AlGa2N2As (P3m1, no. 156) by PBEsol -> bulk modulus 113 GPa
InLiNa2BrCl5 (P1, no. 1) by r2SCAN -> density 2.731 g/cm³, mean distance to the nearest neighbour 2.583 Å, lattice constant a 6.654 Å, lattice constant b 6.664 Å, lattice constant c 7.611 Å, mean distance from Br to its 4 nearest neighbours 2.826 Å
niobium diphosphide (NbP2) (C2/m, no. 12), +1.2% [010] uniaxial strain by r2SCAN -> volume 16 Å³/atom
AlGaCuTi (Pmmm, no. 47) by PBEsol -> density of states within about 0.2 eV of the Fermi level 0.432 states/eV per atom, mean Fermi velocity 4.714 10⁵ m/s, shear modulus (Hill average) 79.48 GPa, Young's modulus (Hill average) 198.1 GPa, Drude plasma energy (mean over directions) 4.599 eV, resistivity times mean free path, ρλ (mean over directions) 13.30 10⁻¹⁶ Ω m²
sodium hydrosulfide (NaHS) (P2_1/m, no. 11), fixed NaHSe cell by PET-OMat-S (machine-learned potential) (remark: without LO-TO splitting) -> top optical phonon 2570 cm-1
CaLa (P-6m2) by PBEsol -> density of states within about 0.2 eV of the Fermi level 1.525 states/eV per atom, mean Fermi velocity 2.450 10⁵ m/s, Drude plasma energy (mean over directions) 2.975 eV, Drude plasma energy (in the basal plane) 2.666 eV, Drude plasma energy (along c) 3.513 eV, resistivity times mean free path, ρλ (mean over directions) 16.29 10⁻¹⁶ Ω m²
Pd2RbCs3Te4 (C2, no. 5) by optB88-vdW (remark: doubtful: it includes the strain energy of another functional's geometry) -> energy of mixing from Cs2PdTe2 and Rb2PdTe2 in the Immm structure 3.274 meV/atom
LaAsTe (P4/nmm, no. 129) by MACE-MPA-0 (machine-learned potential) -> lowest optical phonon at the zone centre (negative if imaginary) -180.8 cm⁻¹
silver gallium telluride (AgGaTe2) (P3m1, no. 156), fixed InGaTe2 cell by r²SCAN+rVV10 (remark: without LO-TO splitting) -> top optical phonon 224 cm-1
LiO4Cl (I-42m, no. 121) by MS2 -> energy of formation -0.6 eV/atom; vs lab value: LiO4Cl (Pnma): formation enthalpy -382.2 kJ/mol (298 K)
PS2 (C2/m, no. 12) by PET-OMat-S+D3(BJ) (machine-learned potential) -> lowest optical phonon at the zone centre (negative if imaginary) -179.6 cm⁻¹
rocksalt indium nitride by HISS (remark: doubtful) -> computed smallest direct gap 3.011 eV; vs lab value: InN (P63mc): band gap 0.7 eV (photoluminescence)
CoCaOS (Cmc2_1, no. 36) by vdW-DF-cx -> largest spin moment on one atom 2.088 μB; vs lab value: CoCaOS (P63mc): ordered moment 2.72 μB (for Co, 8 K, neutron powder diffraction)
ZrHfS2Te2 (P-3m1, no. 164) by vdW-DF3-opt1 -> density of states within about 0.2 eV of the Fermi level 0.321 states/eV per atom
Mg2Ge4Te2SSe3 (Cm, no. 8) by PBEsol (remark: doubtful) -> lattice constant a 20.59 Å, β of the conventional cell 109.0 °
sodium orthotantalate (Na3TaO4) (C2/m, no. 12) by r²SCAN+D3(BJ)-ATM (remark: doubtful) -> hole mass (harmonic mean over directions) 1.610 m_e
TiK2Br4Cl2 (I4/mmm, no. 139) by PBEsol (remark: without LO-TO splitting) -> top optical phonon 353 cm-1
WLaMgCaO6 (Cm, no. 8) by r2SCAN -> lowest optical phonon at the zone centre (negative if imaginary) 71.66 cm⁻¹
AuRbF6 (R-3, no. 148) by vdW-DF-C09 -> elastic constant C13 11.67 GPa, elastic constant C33 71.58 GPa, elastic constant C44 10.45 GPa, Poisson's ratio (Hill average) 0.277, longitudinal speed of sound in a polycrystal 3.074 km/s, transverse speed of sound in a polycrystal 1.706 km/s
Al2InNP2 (Imm2, no. 44), under biaxial strain of -1.5% in the (001) plane by LDA -> computed smallest direct gap 0.846 eV
GaIrTiMg (F-43m, no. 216) by WC -> volume 15 Å³/atom
Au4V3Nb5 (P1, no. 1) by HISS (remark: doubtful: the cell and its end members may not have kept one structure) -> energy of mixing from V2Au and Nb2Au in the C2/m structure -3.495 meV/atom
MgGeP2O8 (C2/m, no. 12), uniaxial ε_[001] = +2%, ε_⊥ = 0 by r²SCAN+D3(BJ) -> lowest optical phonon at the zone centre (negative if imaginary) 150.4 cm⁻¹, mean electronic relative permittivity 2.901, long-wavelength refractive index (mean over directions) 1.703
PbIr2Ge (P-6m2, no. 187) by SevenNet-0 (machine-learned potential) -> highest zone-centre vibration of the computed cell 210.4 cm⁻¹, energy of mixing from IrPb and IrGe in the P63/mmc structure 55.45 meV/atom
AuSrGe3 (I4mm, no. 107) by SOGGA -> density of states within about 0.2 eV of the Fermi level 0.240 states/eV per atom
Al3IrMg2 (P6_3/mmc, no. 194) by PBEsol -> bulk modulus 105 GPa
AlIn4P5 (Imm2, no. 44) by PET-MAD-S 1.6 (machine-learned potential) (remark: without LO-TO splitting) -> top optical phonon 411 cm-1
Pt4Mo (I4/m, no. 87), under biaxial strain of -1% in the (001) plane by r2SCAN -> volume 15 Å³/atom
SnTiZnMgO6 (R3, no. 146) by MACE-MPA-0 (machine-learned potential) -> shear modulus (Hill average) 53.71 GPa, Young's modulus (Hill average) 140.3 GPa, elastic constant C11 246.1 GPa, elastic constant C12 103.2 GPa, elastic constant C13 51.80 GPa, elastic constant C33 198.6 GPa
SrSnO3 (Cmcm) by rigid-ion Morse (force field) -> highest zone-centre vibration of the computed cell 751.3 cm⁻¹
YPbO2Cl (I4mm) by PBEsol (remark: without LO-TO splitting) -> top optical phonon 490 cm-1
Sr4O3 (P-43m, no. 215) by r2SCAN -> volume 26 Å³/atom